Simulation summary

orthorhombic ordered RbK0.5Na0.5O in Ibam, no. 72 by PBE → average volume per atom 21.6 A^3/atom
orthorhombic Ba2HgAs2 in Cmce, no. 64 by r2SCAN+rVV10 → average volume per atom 36.7 A^3/atom
monoclinic ScSiBO5 in C2/c, no. 15 by HSE06 → computed lowest direct bandgap 6.20 eV
UFeGa in P-62m by r2SCAN → largest local moment 2.17 Bohr magnetons, saturation magnetic polarisation Js 0.14 T, modulus of the electron spin polarization P(EF) 46 %
orthorhombic ScWN3 in Pnma, no. 62 by HSE06 → computed lowest direct bandgap 0.47 eV
hexagonal Zr3VAs5 in P63/mcm, no. 193 by r2SCAN → calculated density 7.06 g cm⁻³, energy relative to the most stable decomposition products 220 meV/atom, cohesive energy 4.85 eV/atom, electronic density of states at the Fermi level N(EF) 0.37 per eV per atom
rhombohedral CsInS2 in R-3m, no. 166 by HSE06 → computed bandgap energy 2.94 eV
hexagonal SrZnOTe in P63mc, no. 186 by HSE06 → computed bandgap energy 2.81 eV
orthorhombic TlInI2 in Amm2, no. 38 by optB86b-vdW → iodine loss energy referenced to the elemental solid 0.97 eV per I atom
orthorhombic MnAu in Pmn21, no. 31 by r2SCAN → formation energy from the elements -0.33 eV/atom
triclinic CSCl6 in P-1, no. 2 by r2SCAN+D4 → calculated density 2.10 g cm⁻³, energy relative to the most stable decomposition products 70 meV/atom
cubic PtIn2 in Fm-3m, no. 225 by r2SCAN → average volume per atom 21.9 A^3/atom; vs measured: volume = 21.37 Å³/atom (diffraction)